DFT-PBEsol run on TaVC₂ (R3̄m), (101̄0)-oriented surface, d_slab = 5.3 Å finished: work function φ = 4.33 eV
r2SCAN+rVV10 run on carbon (R3̄m), two-dimensional structure, N = 2 layers (remark: doubtful) finished: work function φ = 4.34 eV; vs observed: C (graphene, P63/mmc): work function = 4.6 eV (monolayer)